| compound | space group | case | functional | result | experimental value |
|---|---|---|---|---|---|
| T-phase NbAgO3 | - | - | DFT-PBEsol | a 5.495 Å; lattice constant c 3.949 Å; density ρ 6.929 g/cm3; mean nearest-neighbour (NN) spacing 2.083 Å; shortest O nearest-neighbour distance 1.975 Å; d_max from O to its first coordination shell 1.992 Å | a = 5.582, c = 3.959 Å (tetragonal P4/mbm, 733 K); NbAgO3 (perovskite type): density = 6.782 g/cm³ (X-ray cell volume) |
| Rb2TeCl3I3 | R3m, #160 | - | DFT-PBEsol | a 7.963 Å; lattice constant c 18.64 Å; density ρ 3.824 g/cm3; mean nearest-neighbour (NN) spacing 2.919 Å | - |
| chalcopyrite SnZnSb2 | - | - | DFT-PBEsol | a 6.277 Å; lattice constant c 12.62 Å; density ρ 5.712 g/cm3; mean nearest-neighbour (NN) spacing 2.676 Å | a = 6.273, c = 12.546 Å (chalcopyrite, 298 K), density = 5.752 g/cm³ (chalcopyrite, X-ray) |
| MoTaS2Te2 | P3m1, #156 | at 1 gigapascals | PBE+D3(BJ) | a 3.377 Å; lattice constant c 12.59 Å; density ρ 7.961 g/cm3; mean nearest-neighbour (NN) spacing 2.540 Å; shortest Te nearest-neighbour distance 2.716 Å; d_max from Te to its first coordination shell 2.773 Å | - |
| Nb2Ti2ZrHfN6 | P3m1, #156 | +2.4% isotropic strain within the (0001) plane | DFT-PBEsol | a 3.164 Å; lattice constant c 29.67 Å; density ρ 8.203 g/cm3; mean nearest-neighbour (NN) spacing 2.187 Å; shortest Ti nearest-neighbour distance 2.123 Å; d_max from Ti to its first coordination shell 2.213 Å | - |
| Bi12Cr4Ba | Immm, #71 | - | DFT-PBE | a 10.04 Å; b-axis length 10.04 Å; lattice constant c 10.06 Å | - |
| Ni3PtGeSi3 | Pm, #6 | - | DFT-r2SCAN | a 5.271 Å; b-axis length 3.436 Å; lattice constant c 5.776 Å; density ρ 8.382 g/cm3; mean nearest-neighbour (NN) spacing 2.306 Å; β (conventional cell) 90.49 ° | - |
| ZnK4CSe | R3m, #160 | -1% isotropic strain within the (0001) plane | DFT-PBE | a 5.480 Å; lattice constant c 25.49 Å; density ρ 2.350 g/cm3; mean nearest-neighbour (NN) spacing 2.689 Å; shortest K nearest-neighbour distance 2.839 Å; d_max from K to its first coordination shell 4.078 Å | - |
| Au5Sr | P6/mmm, #191 | uniaxial [0001] strain of +1.5% | DFT-PBE | a 5.662 Å; lattice constant c 4.751 Å; density ρ 13.50 g/cm3; mean nearest-neighbour (NN) spacing 2.921 Å; shortest Sr nearest-neighbour distance 3.269 Å; d_max from Sr to its first coordination shell 3.695 Å | unstrained Au5Sr (P6/mmm): a = 5.627, c = 4.616 Å (diffraction) |
| Mn2SrAs2 | P-3m1, #164 | +0.8% isotropic strain within the (0001) plane | DFT-PBE | a 4.255 Å; lattice constant c 7.253 Å; density ρ 5.072 g/cm3; mean nearest-neighbour (NN) spacing 2.585 Å; shortest Sr nearest-neighbour distance 3.168 Å; d_max from Sr to its first coordination shell 3.168 Å | Mn2SrAs2 (trigonal, corrugated honeycomb Mn layers, P-3m1): a = 4.29, c = 7.24 Å (single crystal, 5 K, single-crystal neutron diffraction) |
| ordered Mg0.5Zn0.5O | P4/mmm, #123 | +0.75% isotropic strain within the (001) plane | DFT-PBEsol | a 3.026 Å; lattice constant c 4.211 Å; density ρ 5.239 g/cm3; mean nearest-neighbour (NN) spacing 2.106 Å; shortest Zn nearest-neighbour distance 2.106 Å; d_max from Zn to its first coordination shell 2.140 Å | - |
| SiGe7 | Cm | +1% biaxial strain in the (010) plane | DFT-r2SCAN | a 14.97 Å; b-axis length 3.957 Å; lattice constant c 6.947 Å; density ρ 4.889 g/cm3; mean nearest-neighbour (NN) spacing 2.440 Å; shortest Ge nearest-neighbour distance 2.424 Å | - |